{"formula": "ZnSnN2", "sg": "P-6m2", "case": "+1% uniaxial strain along [1-100]", "xc": "PET-MAD-S 1.6 (machine-learned potential)", "volume [Å3/atom]": 13}
{"formula": "orthorhombic HfMoTi2O8", "sg": "C222, orthorhombic", "xc": "GGA-PBEsol", "volume [Å3/atom]": 12}
{"formula": "ZrTiO4", "sg": "Pnc2", "xc": "PBE+U+D3(BJ)-ATM", "volume [Å3/atom]": 11}
{"formula": "NaHgCl2", "sg": "P4/mmm", "xc": "DFT-LDA", "volume [Å3/atom]": 23}
{"formula": "monoclinic ordered Zr0.5Ti0.5PtSi2", "sg": "Pm, monoclinic", "xc": "PET-MAD-S 1.6 (machine-learned potential)", "volume [Å3/atom]": 15}
{"formula": "tetragonal Fe2CoAl", "sg": "P4/mmm, tetragonal", "xc": "PET-OMat-S (machine-learned potential)", "volume [Å3/atom]": 12}
{"formula": "orthorhombic ScTaAlAs", "sg": "Pmmn, orthorhombic", "xc": "PET-OMAD-S (machine-learned potential)", "volume [Å3/atom]": 19}
{"formula": "CaZrSb2Si2", "sg": "Imm2", "xc": "PET-MAD-S 1.6 (machine-learned potential)", "volume [Å3/atom]": 24}
{"formula": "rhombohedral MoSTe", "sg": "R3m, rhombohedral", "case": "ε_biax = +1.2% in the (0001) plane", "xc": "vdW-DF-cx", "volume [Å3/atom]": 22}
{"formula": "orthorhombic NbNiSi4", "sg": "F222, orthorhombic", "xc": "PET-MAD-S 1.6 (machine-learned potential)", "volume [Å3/atom]": 13}
{"formula": "rhombohedral ordered Mg0.5Zn0.5S0.625Se0.375", "sg": "R3m, rhombohedral", "xc": "GGA-PBEsol", "volume [Å3/atom]": 22}
{"formula": "cubic TaRu3", "sg": "Pm-3m, cubic", "case": "+1.5% [110] uniaxial strain", "xc": "GGA-PBEsol", "volume [Å3/atom]": 14}
{"formula": "rhombohedral HgPbO3", "sg": "R32, rhombohedral", "case": "ε_biax = +1% in the (0001) plane", "xc": "PET-OMAD-S (machine-learned potential)", "volume [Å3/atom]": 15}
{"formula": "rhombohedral ordered HgSe0.25Te0.75", "sg": "R3m, rhombohedral", "case": "ε_biax = -3% in the (0001) plane", "xc": "GGA-PBEsol", "volume [Å3/atom]": 32}
{"formula": "monoclinic ordered Al0.5Ga0.5P0.5Sb0.5", "sg": "Pm, monoclinic", "xc": "DFT-LDA", "volume [Å3/atom]": 24}
{"formula": "monoclinic Ge2BiSb3Te8", "sg": "Cm, monoclinic", "case": "-1.6% [100] uniaxial strain", "xc": "GGA-PBEsol", "volume [Å3/atom]": 32}
{"formula": "RbAu4In2", "sg": "I4/mcm", "lab value": "volume = 23.06 Å³/atom (293 K, diffraction)", "xc": "r2SCAN meta-GGA", "volume [Å3/atom]": 24}
{"formula": "orthorhombic Mn2NiZnAl4", "sg": "Pmmm, orthorhombic", "case": "ε_biax = -3% in the (001) plane", "xc": "SevenNet-0 (machine-learned potential)", "volume [Å3/atom]": 13}
{"formula": "orthorhombic NbMoSi4", "sg": "Cmmm, orthorhombic", "xc": "GGA-PBEsol", "volume [Å3/atom]": 14}
{"formula": "trigonal ordered AlP0.5Sb0.5", "sg": "P3m1, trigonal", "case": "-3% [11-20] uniaxial strain", "xc": "GGA-PBEsol", "volume [Å3/atom]": 24}
{"formula": "orthorhombic KHg2", "sg": "Imma, orthorhombic", "case": "+2.4% [100] uniaxial strain", "lab value": "unstrained KHg2 (Imma): volume = 30.55 Å³/atom (diffraction)", "xc": "PET-MAD-S 1.6 (machine-learned potential)", "volume [Å3/atom]": 32}
{"formula": "tetragonal ordered Ba0.5Sr0.5ZrO3", "sg": "P4/mmm, tetragonal", "xc": "MACE-MPA-0 (machine-learned potential)", "volume [Å3/atom]": 15}
{"formula": "polarite (BiPd)", "lab value": "volume = 20.90 Å³/atom (diffraction)", "xc": "PET-MAD-S 1.6 (machine-learned potential)", "volume [Å3/atom]": 21}
{"formula": "MgCd3Hg3Te7", "sg": "R3m", "case": "+1% biaxial strain in the (0001) plane", "xc": "GGA-PBEsol", "volume [Å3/atom]": 35}
{"formula": "orthorhombic NaFeMnO4", "sg": "Imma, orthorhombic", "xc": "PET-OMat-S (machine-learned potential)", "volume [Å3/atom]": 12}
{"formula": "SrPtAs", "sg": "P63/mmc", "xc": "r2SCAN meta-GGA", "volume [Å3/atom]": 24}
{"formula": "VNbCSi", "sg": "R3m", "xc": "PET-OMAD-S (machine-learned potential)", "volume [Å3/atom]": 13}
{"formula": "tetragonal ordered Hf0.25Zr0.75Se2", "sg": "P-4m2, tetragonal", "case": "P = 1 GPa", "xc": "PET-MAD-S 1.6 (machine-learned potential)", "volume [Å3/atom]": 24}
{"formula": "trigonal ordered Sn0.25Si0.25Ge0.5", "sg": "P3m1, trigonal", "case": "P = 1.5 GPa", "xc": "DFT-LDA", "volume [Å3/atom]": 23}
{"formula": "monoclinic GaAl2P3", "sg": "Cm, monoclinic", "case": "+4.5% [001] uniaxial strain", "xc": "CHGNet 0.3.0 (machine-learned potential)", "volume [Å3/atom]": 21}
{"formula": "Se", "sg": "P3121", "case": "+1% biaxial strain in the (0001) plane", "lab value": "unstrained Se (P3121): volume = 27.26 Å³/atom (diffraction)", "xc": "PBE+D3(BJ)", "volume [Å3/atom]": 25}
{"formula": "double perovskite La2CrFeO6", "sg": "R-3, rhombohedral", "case": "-1% [0001] uniaxial strain", "xc": "MACE-MPA-0 (machine-learned potential)", "remark": "not the ground state", "volume [Å3/atom]": 12}